Calculated properties

According to GGA-PBEsol, wurtzite AlSb has an average volume per atom of 29 Å3/atom. When AlSb (F-43m) is measured, the volume is 28.86 Å³/atom (diffraction).
At the DFT-LDA level, Fe₂B (I4/mcm) (ferromagnetic order) shows a heat of formation of -0.4 eV per atom. As measured, Fe2B (I4/mcm) has a formation enthalpy of -66.89 kJ/mol (powder, 298 K).
According to GGA-PBEsol, CsCu₂I₃ (Cmcm) (+2.25% biaxial strain parallel to (010)) has a hole eff. mass (directional harmonic avg.) of 1.128 m₀, an elastic strain energy of 2.974 meV per atom and an avg. in-plane stress (+ = tension) of 0.621 GPa.
At the PBE+D3(BJ) level, Sn4S3Se5 (Cm) (remark: doubtful) shows a hole eff. mass (directional harmonic avg.) of 0.879 m₀.
According to r2SCAN+rVV10, D022 TaPd₃ (I4/mmm) has an average volume per atom of 15 Å3/atom. In experiments on it, the volume is 15.01 Å³/atom (diffraction).
At the r²SCAN level, AuBi₃ (Pm-3m) shows an average volume per atom of 28 Å3/atom.
According to r²SCAN, ordered Sn₀.₃₇₅Si₀.₆₂₅ (P-43m) has a VRH Poisson's ratio of 0.228, a calculated Vickers hardness (empirical relation) of 7.092 GPa, a longitudinal acoustic velocity (polycrystalline average) of 5.710 km s⁻¹, an isotropic aggregate VS of 3.389 km s⁻¹ and an elastic Debye temperature θD of 381.1 K.
At the MACE-MPA-0 (machine-learned potential) level, SrGa₂Se₄ (Cccm) (+2.4% (010) biaxial strain, out-of-plane dimension fixed) shows an elastic strain energy of 8.434 meV per atom and an avg. in-plane stress (+ = tension) of 1.876 GPa.
According to PET-MAD-S 1.6 (machine-learned potential), Lu₆AuIn (Pm-3) has a C11 of 132.1 GPa, a C12 of 42.22 GPa and a C44 of -155.2 GPa.
According to GGA-PBE, IrTi (Pm-3m) (remark: doubtful) has a mean carrier speed at the Fermi energy of 2.818 10⁵ m/s.
According to PET-OMAD-S (machine-learned potential), Pb2AsTaO6 (Amm2) (+1% uniaxial strain along [001]) has an average volume per atom of 15 Å3/atom.
According to r²SCAN, MgIn3 (Pm-3m) has a heat of formation of -0.1 eV per atom.
According to GGA-PBE, ordered W₀.₅Mo₀.₅Ru₃ (P-6m2) ([1-100] axis strained by -2.25%, remaining dimensions unchanged) has a mean nearest-neighbour distance of 2.685 Å, a min. Ru–1NN distance of 2.684 Å and a longest center-to-vertex distance in the Ru coordination polyhedron of 2.764 Å.
At the r²SCAN level, MgCo₂O₃ (Immm) shows a total magnetic moment per atom of 0.0 μB/atom.
According to MEAM (force field), CoCu (R-3m) has an average volume per atom of 12 Å3/atom.
According to DFT-LDA, ordered Si₀.₅Ge₂.₅P₄ (Pm) has an average volume per atom of 22 Å3/atom.
According to PET-OMat-S+D3(BJ) (machine-learned potential), H₁₂CuSnN₂O₆ (P-1) (-3% biaxial strain parallel to (100)) has an elastic strain energy of 4.596 meV per atom and an avg. in-plane stress (+ = tension) of -3.438 GPa.
At the PET-MAD-S 1.6 (machine-learned potential) level, B2 LuAu (Pm-3m) (in the YAu lattice) shows a B0 of 70 GPa.
At the revPBE level, Mn2FeTe3 (R-3c) shows a near-Fermi-level density of states (DOS, window half-width ≈ 0.4 eV) of 1.020 states/eV per atom, a DOS spin polarization near EF of -37.80 % and a largest local spin magnetic moment μ_spin of 3.076 μB.
At the GGA-PBEsol level, alpha-Ga ([010] axis strained by +2%, remaining dimensions unchanged) shows a mean nearest-neighbour distance of 2.520 Å, a min. Ga–1NN distance of 2.520 Å and a longest center-to-vertex distance in the Ga coordination polyhedron of 2.804 Å.
According to GGA-PBE, CuBiBr₄ (Cmmm) (remark: doubtful) has a hole eff. mass (directional harmonic avg.) of 1.305 m₀.
According to GGA-PBE, Zr2CN (P4/mmm) has an average volume per atom of 13 Å3/atom.
At the SevenNet-0 (machine-learned potential) level, Ba2HfPbO6 (P4/mmm) (remark: without LO-TO splitting) shows an ω_max(Γ) of 660 cm⁻¹.
At the DFT-LDA level, a sheet of SbSBr shows an electron affinity χ of 5.5 eV.